compound  space group  case  functional  remark  result  expt.
Hf2TaSnS8  P3m1  La substituting for Hf (site 2 of 2), 1 in 8  r2SCAN+D3(BJ)  -  mean density of states in a window of roughly ±0.4 eV centred on EF 0.264 states/eV per atom  -
NbReS₂Te₂  Imm2  neutral v(Te) defect (next to 2 Nb and 1 Re), 36 atoms/cell  HISS  -  mean density of states in a window of roughly ±0.4 eV centred on EF 0.287 states/eV per atom  -
V₁₅Mn  Cmmm  -  HSE06 hybrid DFT  -  mean density of states in a window of roughly ±0.4 eV centred on EF 1.073 states/eV per atom  -
AuAg7  Fm-3m  neutral Au vacancy, 32-atom cell  HSEsol  doubtful  mean density of states in a window of roughly ±0.4 eV centred on EF 0.226 states/eV per atom  -
Ti₃Ta₂NbRu₆  I4/mmm  neutral Nb(Ta) defect, 24 atoms/cell  r2SCAN meta-GGA  -  mean density of states in a window of roughly ±0.4 eV centred on EF 1.043 states/eV per atom  -
Ni3Cu  Cmmm  -  r2SCAN meta-GGA  -  mean density of states in a window of roughly ±0.4 eV centred on EF 1.042 states/eV per atom; spin polarization P close to the Fermi level -67.54 %; maximum site-projected spin moment 0.702 μ_B  -
double perovskite Ba₂NiOsO₆  -  -  DFT (PBEsol)  -  mean density of states in a window of roughly ±0.4 eV centred on EF 0.511 states/eV per atom; spin polarization P close to the Fermi level 35.28 %; maximum site-projected spin moment 1.599 μ_B  ordered moment 2.13 μB (for Ni, 5 K, neutron powder diffraction in 45 kOe)
VW₃CN₃  P3m1  neutral Nᵢ defect, 32 atoms/cell  optB86b-vdW  -  mean density of states in a window of roughly ±0.4 eV centred on EF 0.336 states/eV per atom  -
TiRuGe  Pnma  neutral v(Ru) defect, 24 atoms/cell  SOGGA  -  mean density of states in a window of roughly ±0.4 eV centred on EF 0.671 states/eV per atom  -
Ba2MgAu4Si3  P-4m2  -  HLE17  -  mean density of states in a window of roughly ±0.4 eV centred on EF 0.423 states/eV per atom  -
V₁₃W₃  Amm2  Mo(W) defect (next to 12 V and 2 W), substituted fraction x = 1/6  DFT-LDA  -  mean density of states in a window of roughly ±0.4 eV centred on EF 1.408 states/eV per atom  -
Sc₄SbTe₃  Cmmm  Bi(Sb) defect, substituted fraction x = 1/4  DFT (PBEsol)  -  mean density of states in a window of roughly ±0.4 eV centred on EF 0.657 states/eV per atom  -
ScZrS₃  P6̄c2  -  DFT-LDA  -  mean density of states in a window of roughly ±0.4 eV centred on EF 0.292 states/eV per atom  -
Sc₇Te  Cmcm  Se(Te) defect, substituted fraction x = 1/4  HSE06 hybrid DFT  -  mean density of states in a window of roughly ±0.4 eV centred on EF 0.853 states/eV per atom  -
Hf₅Ta₂C₇  C2/m  neutral v(C) defect (site 4 of 4), 42 atoms/cell  r2SCAN+rVV10  -  mean density of states in a window of roughly ±0.4 eV centred on EF 0.212 states/eV per atom  -
TiCoSi  P6̄2m  Au(Si) defect (next to 6 Co and 3 Ti), 11.1% Au doping  AM05  doubtful: the average over energy may be far from the value at the Fermi level itself, and can even change the other way  mean density of states in a window of roughly ±0.4 eV centred on EF 0.766 states/eV per atom  -
WPt9In2  P4/mmm  Co substituting for Pt (site 3 of 4), 1 in 18  r2SCAN meta-GGA  -  mean density of states in a window of roughly ±0.4 eV centred on EF 0.487 states/eV per atom; spin polarization P close to the Fermi level -14.28 %; maximum site-projected spin moment 1.999 μ_B  -
HfFePdAl  I4̄m2  -  r2SCAN meta-GGA  -  mean density of states in a window of roughly ±0.4 eV centred on EF 0.583 states/eV per atom; maximum site-projected spin moment 1.918 μ_B  -
SrIn₅  F4̄3m  Cd(In) defect (6-fold site), substituted fraction x = 1/20  r2SCAN+D3(BJ)-ATM  doubtful  mean density of states in a window of roughly ±0.4 eV centred on EF 0.457 states/eV per atom  -
Sc₈P₃Te₃S  R3̄m  neutral Te(Sc) defect (5-fold site), 30 atoms/cell  r2SCAN meta-GGA  -  mean density of states in a window of roughly ±0.4 eV centred on EF 0.425 states/eV per atom  -
δ-Al₃Ni₂  -  Ge(Ni) defect, substituted fraction x = 1/12  AM05  -  mean density of states in a window of roughly ±0.4 eV centred on EF 0.230 states/eV per atom  -
Ba₅GaSi₂  I4/mcm  -  DFT (PBEsol)  -  mean density of states in a window of roughly ±0.4 eV centred on EF 0.904 states/eV per atom  -
Mo₇RuN₈  P3m1  F(N) defect (site 4 of 4), substituted fraction x = 1/16  r2SCAN meta-GGA  -  mean density of states in a window of roughly ±0.4 eV centred on EF 0.385 states/eV per atom  -
Au₄AgIn₃Bi₂  P3m1  -  DFT (PBEsol)  -  mean density of states in a window of roughly ±0.4 eV centred on EF 0.386 states/eV per atom  -